Mo3NbTa3W in Cmm2 (+1% (001) biaxial strain) was studied in AM05, where its volume equals 16 Å³/atom.
β-tridymite silica in P63/mmc (-2.4% (0001) biaxial strain) was studied in PBEsol, where its volume equals 17 Å³/atom. In experiments on unstrained SiO2 (P63/mmc), the volume is 15.23 Å³/atom (diffraction).
FeMo in Cmme (+2% axial strain along [100] at fixed cross-section) was studied in PBEsol, where its density of states within about 0.2 eV of the Fermi level equals 0.760 states/eV per atom, its spin polarisation near the Fermi level equals -2.02 %, its largest spin moment on one atom equals 2.250 μB, its energy relative to the unstrained cell equals 5.443 meV/atom and its uniaxial stress, positive in tension equals 6.824 GPa.
SbScSe2Te in R3m was studied in PBE+D3(BJ), where its formation energy equals -0.8 eV/atom.
orthorhombic CKNS was studied in WC (remark: doubtful: it includes the strain energy of another functional's geometry), where its formation energy equals -0.4 eV/atom. In experiments on it, the formation enthalpy is -47 kcal/mol (298 K).
Within GFN1-xTB (tight binding), GeSi2Sn5 in Cm is found to have a lowest optical phonon at the zone centre (negative if imaginary) of 17.99 cm⁻¹.
Al3In2N8Sc3 in Cm (+0.75% (010) biaxial strain) was studied in SCAN, where its hole mass (harmonic mean over directions) equals 0.517 m_e.
CHf3N5Ti3 in P2/m was studied in PET-MAD-S 1.6 (machine-learned potential) (remark: without LO-TO splitting), where its highest zone-center phonon equals 671 cm-1.
Be2C in Fm-3m (+3% uniaxial strain along [110]) was studied in PBE, where its volume equals 7 Å³/atom. When unstrained Be2C (Fm-3m) is measured, the volume is 6.77 Å³/atom (diffraction).
Within PBEsol, I2InTl in P4/mmm is found to have a theoretical smallest direct gap of 1.229 eV.
TiSn2Si3O12 in P2 (+2% biaxial strain in the (100) plane) was studied in PBEsol, where its volume equals 16 Å³/atom.
Cd2Se3Zn in Imm2 was studied in PBEsol, where its shear modulus (Hill average) equals 18.80 GPa, its Young's modulus (Hill average) equals 50.74 GPa, its Poisson's ratio (Hill average) equals 0.349, its longitudinal speed of sound in a polycrystal equals 3.815 km/s and its transverse speed of sound in a polycrystal equals 1.835 km/s.
cubic rubidium hexabromostannate (-0.5% (110) biaxial strain) was studied in HSE06@PBE, where its theoretical smallest direct gap equals 2.295 eV.
Within EAM (force field), Co4Fe5Ni in P4/mmm (+1% biaxial strain in (001), no Poisson relaxation) is found to have an energy relative to the unstrained cell of 2.534 meV/atom and a mean in-plane stress, positive in tension of 3.495 GPa.
Ag2Co3Fe3Ga2 in P4mm (lattice parameters set to Fe3Rh2Co3Ga2 values) was studied in PBE, where its magnetic moment equals 1.2 μB/atom.
Within PET-OMAD-S (machine-learned potential), wurtzite zinc sulfide (wurtzite-type initial configuration) is found to have an energy relative to the P63mc (form 1) structure of 1.20 meV/atom.
Al3Ga3In2N8 in Pm (-2% (001) biaxial strain) was studied in HSE06@PBE, where its theoretical band gap equals 2.1 eV.
demicheleite-(Cl) (bismuth sulfochloride) (uniaxially strained by +4.5% along [001]) was studied in optB88-vdW, where its volume equals 27 Å³/atom. Measurements on unstrained BiSCl (Pnma) find a volume of 25.79 Å³/atom (diffraction).
Within PET-OMAD-S (machine-learned potential), AlAs3InY in I4mm is found to have a lowest optical phonon at the zone centre (negative if imaginary) of -69.78 cm⁻¹.
Mg2O3Zn in P3m1 was studied in mBJ, where its electron effective mass equals 0.45 m_e.
Within PBEsol, AsCaClTi in Pmm2 is found to have a spin polarisation near the Fermi level of 70.69 %.
Within r2SCAN, rock-salt barium oxide in Fm-3m is found to have a shear modulus (Hill average) of 39.68 GPa, a Young's modulus (Hill average) of 101.2 GPa, an elastic constant C11 of 137.1 GPa, an elastic constant C12 of 43.89 GPa and an elastic constant C44 of 35.63 GPa. Measurements on it find a shear modulus of 35.37 GPa (rock salt, 298 K, adiabatic, Hill average of single-crystal constants, ultrasonic pulse), a C11 of 121 GPa (rocksalt), a C12 of 48.1 GPa (single crystal, 293 K, ultrasonic) and a C44 of 34 GPa (single crystal, single-crystal ultrasonics).
As3GaPSb3 in Pmm2 was studied in r2SCAN (remark: doubtful: it includes the strain energy of another functional's geometry), where its formation energy equals 0.0 eV/atom.
TiCrC2 in R-3m (-0.75% biaxial strain in the (11-20) plane) was studied in PET-OMAD-S (machine-learned potential), where its energy relative to the unstrained cell equals 1.697 meV/atom and its mean in-plane stress, positive in tension equals -4.106 GPa.